Computed values

* GaPd2Mg (P4/mmm, no. 123): GGA-PBEsol formation energy from the elements -0.70 eV atom⁻¹
* ZnCd4S4Se (R3m, no. 160): r²SCAN formation energy from the elements -0.83 eV atom⁻¹
* zinc blende BeO: rMS-RPBEl cell volume per atom 7.1 Å^3/atom; vs experiment: BeO (P63mc): volume = 6.90 Å³/atom (diffraction)
* Cd3ZnO4 (P-43m), -1% biaxial strain in the (110) plane: HISS calculated direct gap E_g,dir 2.020 eV, energy difference ΔE with respect to the unstrained lattice 1.442 meV per atom, ⟨σ_∥⟩ (tension positive) -1.543 GPa; vs experiment: unstrained Cd3ZnO4 (alloy, Fm-3m): optical gap = 2.8 eV
* ZnMg3SeTe3 (Cm, no. 8), (100) in-plane biaxial strain of +1.5%: r²SCAN energy difference ΔE with respect to the unstrained lattice 3.336 meV per atom, ⟨σ_∥⟩ (tension positive) 1.144 GPa
* SnAlPt (F-43m, no. 216): r²SCAN highest Γ-point phonon frequency of the simulation cell 244.9 cm-1, mixing energy relative to PtSn2 and PtAl2 in the Fm-3m structure 4.815 meV per atom
* Zn2AuErY2 (P-3m1, no. 164): PBEsol+SOC total magnetic moment per atom 0.38 μB per atom
* Ca6SeS5 (C2/m, no. 12): r²SCAN formation energy from the elements -2.45 eV atom⁻¹
* ordered Ge0.7Si0.3 (R3m, no. 160): GFN1-xTB (tight binding) (remark: without LO-TO splitting) maximum zone-center phonon frequency (no LO-TO splitting) 376 cm-1
* Mg2Na2SbAs (P4/nmm, no. 129), SL with (m, n) = (2, 2): r²SCAN hole eff. mass (directional harmonic avg.) 0.471 m_0
* Ti2CN (P-3m1): SCAN formation energy from the elements -1.53 eV atom⁻¹
* Hf3Mg2GeO10 (Cm, no. 8): HSE calculated band gap 5.26 eV
* Hf2TiS4Se2 (P3m1): LDA (remark: doubtful: the gap is so narrow that the bands may be crossed or inverted) calculated direct gap E_g,dir 0.181 eV
* Au3In2As5 (R3m, no. 160): rev-vdW-DF2 N(E) within ~0.2 eV of E_F 0.558 states/eV per atom
* Ba2Ga2TaNbO10 (P-1), +2.4% biaxial strain in the (001) plane, other dimensions held: LDA calculated band gap 2.95 eV
* GaCdSbTe (Cm, no. 8): HSE cell volume per atom 31.9 Å^3/atom
* RhMo2 (Fd-3m, no. 227): HSE calculated band gap 0.00 eV
* TiSrSb (I4/mmm, no. 139): MACE-MPA-0 (machine-learned potential) cell volume per atom 27.6 Å^3/atom
* ordered In0.5Ga0.5S (R3m, no. 160), (0001) in-plane biaxial strain of -3%: PBE0 calculated direct gap E_g,dir 3.356 eV
* FeTe (P63/mmc, no. 194): rev-vdW-DF2 total magnetic moment per atom 1.12 μB per atom
* LaAuO2 (R-3m): GGA-PBEsol frequency of the lowest Γ-point optical mode (negative values denote imaginary frequencies) 82.85 cm-1, average electronic part of the relative permittivity 5.239, direction-averaged n(0) 2.289, signed birefringence (n_ε − n_ω) -0.032
* TaCrAs2 (P-3m1, no. 164): r²SCAN cell volume per atom 17.4 Å^3/atom
* Lu2O2Te (P-3m1, no. 164), (10-10) in-plane biaxial strain of -0.5%: PET-OMat-S (machine-learned potential) (remark: without LO-TO splitting) maximum zone-center phonon frequency (no LO-TO splitting) 464 cm-1
* Ir2InGa (P4/mmm): MACE-MPA-0 (machine-learned potential) frequency of the lowest Γ-point optical mode (negative values denote imaginary frequencies) 57.23 cm-1
* CrInCaF6 (P312, no. 149): GGA-PBEsol frequency of the lowest Γ-point optical mode (negative values denote imaginary frequencies) 49.87 cm-1
* PdTiTe4 (P-3m1, no. 164), in the PtPdTe4 lattice: HSE total magnetic moment per atom 0.07 μB per atom
* PtSnTiSe6 (P3m1, no. 156), (0001) in-plane biaxial strain of +1.2%: r2SCAN+D3(BJ) N(E) within ~0.2 eV of E_F 0.166 states/eV per atom, energy difference ΔE with respect to the unstrained lattice 3.108 meV per atom, ⟨σ_∥⟩ (tension positive) 1.737 GPa
* Ga3Ir3TiHf2Mg3 (Imm2, no. 44), (001) in-plane biaxial strain of +3.6%: r²SCAN lattice parameter a 4.625 angstrom, lattice parameter b 13.86 angstrom, c-axis lattice parameter 6.036 angstrom, mass per unit volume 10.84 g cm⁻³, mean nearest-neighbour distance 2.711 angstrom, minimum first-shell distance around Mg 2.658 angstrom
* Au6TeO6 (R-3, no. 148): MACE-MPA-0 (machine-learned potential) cell volume per atom 16.1 Å^3/atom
* ZnCsSb (P-6m2, no. 187): PET-OMat-S+D3(BJ) (machine-learned potential) (remark: without LO-TO splitting) maximum zone-center phonon frequency (no LO-TO splitting) 195 cm-1
* Co2YSiAs (Fmm2, no. 42): GGA-PBEsol cell volume per atom 14.6 Å^3/atom
* AlHg2NaS4 (I-42m, no. 121): OFR2 cell volume per atom 23.9 Å^3/atom